Simulation summary

FeCuSb (P4/nmm) / HSE06 / magnetization M 0.89 μB/atom [measured: saturation moment per atom 0.5667 μB (polycrystal, 2 K, SQUID magnetometry)]
InAu5Cu3 (Imm2) / PET-MAD-S 1.6 (machine-learned potential) / polycrystalline shear wave velocity 1.171 km s⁻¹ / θD from the mean sound velocity 156.5 K